Computed values

According to DFT-PBEsol, a two-dimensional crystal of Bi2Te3 (uniaxial ε = +1% along the shortest lattice translation) has a computed band gap of 0.91 eV.

According to HSE06@PBE, AgGa2LiS4 [I-42m] (biaxially strained by -1.2% in the (001) plane) has a computed band gap of 2.68 eV.

According to PBEsol+SOC, Si2Sn [P6/mmm] has a computed band gap of 0.00 eV.

According to DFT-PBEsol, Ca3TiCAs2 [P-6m2] (at 2 GPa) (remark: not the ground state) has a computed band gap of 0.00 eV.

According to PBE0, Ge4SiSn [P3m1] (biaxially strained by -1.5% in the (11-20) plane) has a computed band gap of 0.00 eV.

At the LAK level, N2NbTi [P2/m] shows a computed band gap of 0.00 eV.

According to GW (G0W0@PBEsol), ordered Sc0.5Ga0.5N [P-4m2] (+4.5% [100] uniaxial strain) has a computed band gap of 2.79 eV.

Measurements on unstrained Al2Au (Fm-3m) find a band gap of 0 eV (a metal, no gap). At the DFT-PBEsol level, Al2Au [I4/mcm] (at the lattice parameters of Al2Cu) shows a computed band gap of 0.00 eV.

According to PW91, a sheet of SnMgO2 (-3% uniaxial strain along a shortest lattice vector) has a computed band gap of 2.42 eV.

According to DFT-HSE06, In3N7Sc4 [C2/m] (+2% [010] uniaxial strain) has a computed band gap of 2.57 eV.

At the GW (G0W0@PBEsol) level, ordered Ge0.5Si0.5O2 [Cmmm] (at the lattice parameters of SnSiO4) shows a computed band gap of 2.95 eV.

According to PBE0, ScIn3O6 [R3] has a computed band gap of 4.43 eV.

In experiments on unstrained TiO2 (rutile, P42/mnm), the band gap is 3.05 eV (crystalline). According to DFT-PBE, rutile TiO2 [P42/mnm] (-2% uniaxial strain along [001]) has a computed band gap of 1.88 eV.

At the HSEsol level, a sheet of TiSTe (on the lattice of HfSTe) shows a computed band gap of 0.54 eV.

At the GW (G0W0@PBE) level, Ca2PH [P-6m2] (at 6 GPa) shows a computed band gap of 2.68 eV.

At the r2SCAN+rVV10 level, BiNbO6Sr2 [Amm2] shows a computed band gap of 3.36 eV.

At the HSE06@PBE level, AlO6Y3 [R3] shows a computed band gap of 6.29 eV.

According to DFT-PBEsol, HfMoP2 [Imm2] (uniaxial strain ∥ [001]: -2.4%, transverse dimensions constant) has a computed band gap of 0.00 eV.

At the GW (G0W0@PBE) level, thortveitite-type In2O7Si2 (biaxially strained by +2% in the (001) plane) shows a computed band gap of 4.75 eV.

At the WC level, CaO6Ru2Sr [Imm2] shows a computed band gap of 0.00 eV.

Experimentally, unstrained CdS (P63mc) has a band gap of 2.42 eV. According to LDA (VWN), rock-salt CdS (+4.5% (001) biaxial strain, out-of-plane dimension fixed) has a computed band gap of 0.00 eV.

At the DFT-PBEsol level, ordered Mg0.75Zn0.25Te [Cmmm] (-1.5% [001] uniaxial strain) (remark: doubtful: the gap is so narrow that the bands may be crossed or inverted) shows a computed band gap of 0.08 eV.

At the DFT-r2SCAN level, N6TiZr5 [Pmmm] shows a computed band gap of 0.00 eV.

At the GW (G0W0@PBE) level, Sn2SiGeO8 [Pm] shows a computed band gap of 2.85 eV.